First-principles data

the CuPt-ordered In₀.₅Ga₀.₅Sb(11-20) surface (film thickness 9.1 Å) was studied in r²SCAN, where its calculated band-gap energy equals 0.88 eV. In experiments on bulk In0.5Ga0.5Sb (alloy, F-43m), the band gap is 0.43 eV. Within GGA-PBE, Mg substituting for Cr in AgCrZrSe4 (space group P2/m) (1 in 4) (remark: doubtful: the moment doesn't fit the electron count, so bands are partly filled on this k-mesh) is found to have a cell spin magnetic moment of 8.295 Bohr magnetons and a maximum spin magnetic moment on a single atom of 2.707 Bohr magnetons. Within optB88-vdW, indium substituting for zinc in MgZnSnGeO₆ (space group R3, #146) (1/4 substitution) (remark: doubtful: it includes the strain energy of another functional's geometry) is found to have a substitution energy E_sub of 1.09 eV. In6As2SbP3 (space group Cm) was studied in GGA-PBE, where its formation enthalpy equals 0.02 eV per atom. Within PBE+U, the ordered Hf₀.₅Ti₀.₅O₂(100) surface (space group P2₁, #4) (film thickness 14.8 Å) is found to have an E_vac − E_CBM of 4.59 eV. An atomically thin sheet of HfTe₅ (space group Cmcm, #63) (layer count 1) was studied in r²SCAN+D3(BJ), where its calculated band-gap energy equals 0.00 eV. Experimentally, bulk HfTe5 (Cmcm) has a band gap of 0.01 eV (single crystal, 15 K, ARPES). Within GGA-PBE, the ordered CaSn₀.₅Ge₀.₅(010) surface (space group Amm2, #38) (film thickness 7.1 Å) is found to have a surface formation energy of 0.82 J/m^2. A neutral Ca vacancy in CaCuO2 (space group P4/mmm) (32-atom cell) was studied in vdW-DF2, where its DOS within ~0.4 eV of E_F equals 0.312 states/eV per atom. Within GGA-PBE, the CaZrGa₂Pb₂(010) surface (space group Amm2, #38) (film thickness 6.5 Å) is found to have a ⟨d_NN⟩ of 2.928 angstrom, a film thickness measured between the outermost atomic centers of 5.327 angstrom and a minimum distance between any two atoms of 2.639 angstrom. Within GLLB-SC, 2H-ZnSe is found to have a calculated band-gap energy of 2.16 eV. In experiments on it, the band gap is 2.83 eV (wurtzite). Within r²SCAN, the orthorhombic perovskite BaZrS₃(100) surface (film thickness 14.2 Å) is found to have a ⟨d_NN⟩ of 2.597 angstrom, a film thickness measured between the outermost atomic centers of 13.42 angstrom and a minimum distance between any two atoms of 2.345 angstrom. Within LDA, Cd₂Al₄Se₃S₅ (space group Cm, #8) is found to have a formation enthalpy of -0.97 eV per atom. Within GGA-PBEsol, phosphorus substituting for silicon (next to 4 Si) in ordered Sn₀.₂₅Ge₀.₁₂₅Si₀.₆₂₅ (space group R3m, #160) (1/20 substitution) is found to have a substitution energy E_sub of 0.31 eV. Within PET-OMat-S (machine-learned potential), Li₃Cd (space group Fm-3m, #225) is found to have an average volume per atom of 18.2 Å³/atom. ordered Sc₀.₅In₀.₅N (space group C2/m, #12) was studied in GGA-PBEsol, where its average volume per atom equals 11.8 Å³/atom. Within GGA-PBE, an atomically thin sheet of ZrTiTe₃Se is found to have a DOS within ~0.4 eV of E_F of 0.365 states/eV per atom and a ΔE_mix vs. isostructural 2D ZrTiSe₄ and 2D ZrTiTe₄ of 0.208 meV/atom. Within BLYP, a neutral vacancy on the oxygen sublattice (next to 2 Hf and 1 V) in HfVO₄ (space group Cmmm, #65) (24-atom supercell, referenced to the pure elements) (remark: doubtful: it includes the strain energy of another functional's geometry) is found to have a formation energy E_f of 4.96 eV. Neutral carbon in an interstitial position in ordered Hf₀.₇₅Zr₀.₂₅N (space group Cm, #8) (40-atom supercell, referenced to the pure elements) was studied in LDA (remark: doubtful: it includes the strain energy of another functional's geometry), where its formation energy E_f equals 3.69 eV. Within GGA-PBEsol, the Cd₂Be₂S₃Te(11-20) surface (space group P3m1, #156) (film thickness 5.9 Å) is found to have an E_vac − E_CBM of 3.72 eV. Within PBE+D3(BJ), an atomically thin sheet of alpha-AgF₂ (2-layer stack) is found to have a workfunction of 6.85 eV. Within r²SCAN, PbMgSeTe (space group R3m, #160) is found to have a cell parameter a of 4.247 angstrom and a lattice constant c of 21.31 angstrom. Within GGA-PBEsol, N substituting for O (next to 1 Cd, 3 Mg and 2 Zn) in Mg2CdZnO4 (space group C2/m) (25% N) is found to have a cell parameter a of 10.34 angstrom, a b-axis length of 3.035 angstrom, a lattice constant c of 5.466 angstrom, an average of the 6 shortest interatomic distances from the doping site of 2.195 angstrom and a ΔV/V (per-atom volumes) of 2.020 %. Within LDA, CuAu-ordered Al₀.₅Ga₀.₅N (space group P-4m2, #115) is found to have an energy of mixing ΔE_mix (reference states: GaN and AlN, both in space group F-43m) of 1.301 meV/atom. Within HSE, neutral interstitial arsenic in Al₃NPAs (space group Imm2, #44) (calculated in a cell of 30 atoms) (remark: doubtful) is found to have a calculated widest band gap in the vicinity of the Fermi level of 0.797 eV.